Formula & Space group & System & Theory & Remark & Result & experiment \\
\hline
Hg$_4$MgSe$_4$Te & I$\bar{4}$m2, #119 & +3.6% (001) biaxial strain & DFT (r2SCAN) & - & energy relative to the unstrained cell 8.534 meV/atom; mean in-plane stress, positive in tension 1.222 GPa & - \\
TiTa$_4$VC$_6$ & P$\bar{3}$m1, #164 & - & DFT-LDA & - & density of states within about 0.4 eV of the Fermi level 0.363 states/eV per atom & - \\
CdAu$_3$ & Pm$\bar{3}$m, #221 & - & WC & doubtful & mean Fermi velocity 10.98 10⁵ m/s & - \\
Hf2InN & R3m & - & DFT (r2SCAN) & - & resistivity from phonons at 300 K (in the basal plane) 19.52 μΩ cm; resistivity from phonons at 300 K (along c) 46.29 μΩ cm; electron-phonon coupling constant λ 0.352; electrons' mean free path at 300 K 7.234 nm & - \\
PtWS$_3$Te & P3m1, #156 & in the unit cell of VPtS$_3$Te & rVV10 & - & lowest optical phonon at the zone centre (negative if imaginary) 24.55 cm⁻¹ & - \\
Ba2SrAs2O8 & R-3m & - & vdW-DF3-opt2 & - & hole mass (harmonic mean over directions) 2.514 m_e & - \\
Zn$_5$CdSSe$_5$ & Cm, #8 & [001]–[010] shear strain: +3.6% & DFT (PBEsol) & - & energy relative to the unstrained cell 2.107 meV/atom; shear stress 0.828 GPa & - \\
Cd3Ir2Ag & P4/mmm & - & LAK & - & formation energy 0.15 eV/atom & - \\
Li2CdGeS2Se2 & C2 & - & DFT (r2SCAN) & - & lowest optical phonon at the zone centre (negative if imaginary) 66.35 cm⁻¹; mean electronic relative permittivity 5.143; long-wavelength refractive index (mean over directions) 2.268 & - \\
PbSr$_3$O$_4$ & Amm2, #38 & - & GW (G0W0 from PBE) & - & computed smallest direct gap 2.703 eV & - \\
V$_2$TaSiC$_4$ & P3m1, #156 & +2% (10$\bar{1}$0) biaxial strain & hybrid DFT (HSE06) & - & computed band gap 0.00 eV & - \\
Ga$_3$Pd$_2$Sc$_3$Si & P$\bar{6}$2m, #189 & - & DFT-LDA & - & volume 16.5 Å³/atom & - \\
AuKI$_2$ & C2/m, #12 & - & optB88-vdW & doubtful: it relaxed to a cell whose proportions differ from the given one's by over 8% & volume 52.1 Å³/atom & - \\
CaF2-type CoSi$_2$ & - & [110]–[001] shear strain: +4.5% & DFT-LDA & without LO-TO splitting & highest zone-center phonon 362 cm-1 & - \\
Al$_2$BaB$_2$O$_7$ & R32, #155 & in the unit cell of BaSb$_2$B$_2$O$_7$ & DFT (PBEsol) & - & computed smallest direct gap 2.604 eV & unstrained Al2BaB2O7 (R32): optical gap 6.19 eV \\
InPSTe$_3$ & P1, #1 & - & DFT (r2SCAN) & doubtful & mean electronic relative permittivity 8.924; long-wavelength refractive index (mean over directions) 2.987 & - \\